crystal & space group & case & measured & theory & remark & electron work function [eV] \\
\hline
(010)-oriented ordered Hf0.5Ti0.5N surface & Pmmn, #59 & 6.6 Å thick layer & - & WC & - & 2.34 \\
FeSi2 & Fm-3m & (110) surface, 3.8 Å film & FeSi2 (Cmce): work function 4.7 eV (film, ultraviolet photoelectron spectroscopy) & TM & - & 4.72 \\
(11-20)-oriented Ru6Pt surface & R-3m, #166 & 4.0 Å thick layer & - & r2SCAN-L & - & 4.49 \\
(100)-oriented BaZn2AsSb surface & P4/nmm, #129 & 4.8 Å thick layer & - & r2SCAN+SOC & - & 3.89 \\
Mn2FeGe & F-43m & (110) surface, 8.0 Å film & - & PBEsol & doubtful & 4.70 \\
(110)-oriented TiFeCoSn surface & F-43m, #216 & 6.3 Å thick layer & - & r2SCAN & doubtful & 4.47 \\
Ca3Mg2Al & - & (110) thin film, ~11 Å thick & - & PBEsol & - & 3.10 \\
(101)-oriented TiNi2Si3 surface & I4/mmm, #139 & 3.7 Å thick layer & - & AM05 & doubtful & 4.37 \\
(100)-oriented NiAl2 surface & Immm, #71 & 7.8 Å thick layer & - & PBEsol & - & 4.62 \\
RuIrPd & P3m1 & (11-20) surface, 6.8 Å film & - & LDA & - & 4.75 \\
(100)-oriented SrScSn surface & P4/nmm, #129 & 11.9 Å thick layer & - & PBEsol & - & 3.29 \\
(001)-oriented B1 plutonium monoantimonide surface & - & 6.2 Å thick layer & - & r2SCAN & - & 4.19 \\
Sc3Ir2Cu & P4/mmm & (110) surface, 8.9 Å film & - & PBEsol & - & 3.92 \\
ScRuIn & - & (10-10) film, about 11 Å thick (on the ordered crystal's own axes), with Ge for the outermost In & - & optB88-vdW & - & 4.45 \\
CuAu2Te4 & C2/m & (001) surface, 12.1 Å film & - & r2SCAN & - & 4.72 \\
(100)-oriented Pd8AgZn2 surface & C2/m, #12 & 19.6 Å thick layer & - & r2SCAN+SOC & - & 4.71 \\
NiAsS (nickel arsenic sulfide) & Pca21, #29 & (010) surface plane, 16.8 Å thick layer & - & r2SCAN+rVV10 & - & 5.05 \\
(100)-oriented Ag7Al surface & I4/mmm, #139 & 4.0 Å thick layer & - & LDA & - & 4.63 \\
(010)-oriented Sc5SeS5 surface & P-1, #2 & 16.4 Å thick layer & - & r2SCAN+SOC & - & 3.40 \\
MgIr8 & - & (110) thin film, thickness ≈ 12 Å, indexed as {100} in the underlying cubic cell, Pt substituted for the outermost Ir & - & HSE06 & - & 5.30 \\
(100)-oriented ScMo5 surface & C2/m, #12 & 9.6 Å thick layer & - & r2SCAN & - & 3.94 \\
(010)-oriented Ti3VC2N2 surface & Cm, #8 & 5.9 Å thick layer & - & r2SCAN & - & 3.69 \\
YZnSn2 & - & (100) film, about 9 Å thick, with Si for the outermost Sn & - & r2SCAN & - & 3.90 \\
(110)-oriented LaYRuPd surface & F-43m, #216 & 4.9 Å thick layer & - & HSE06 & - & 2.94 \\